DFT results

Q: What does HISS give for trigonal SrCa2F6 (P-31m, no. 162) ((0001) biaxial strain, ε = -0.8%)?
A: The calculated smallest valence-to-conduction band gap at the same k-point is 10.06 eV, the E_strained − E_unstrained is 0.495 meV per atom and the mean in-plane stress (negative in compression) is -0.578 GPa.

Task: estimate the HSE06+D3 result for orthorhombic SiSSe (Ima2, no. 46) (P = 6 GPa).
Answer: calculated smallest valence-to-conduction band gap at the same k-point 3.253 eV

Q: What does PBEsol give for rhombohedral ordered CdS0.25Se0.75 (R3m, no. 160) ((0001) biaxial strain, ε = -1%)?
A: The calculated smallest valence-to-conduction band gap at the same k-point is 0.499 eV.

Task: estimate the HISS result for tetragonal ordered InP0.4As0.6 (I-4m2, no. 119).
Answer: calculated smallest valence-to-conduction band gap at the same k-point 1.187 eV and orientationally averaged effective hole mass (harmonic average) 0.144 m_0
Experimentally, InP0.4As0.6 (alloy, F-43m) has a band gap of 0.79 eV (film, 77 K, photoluminescence).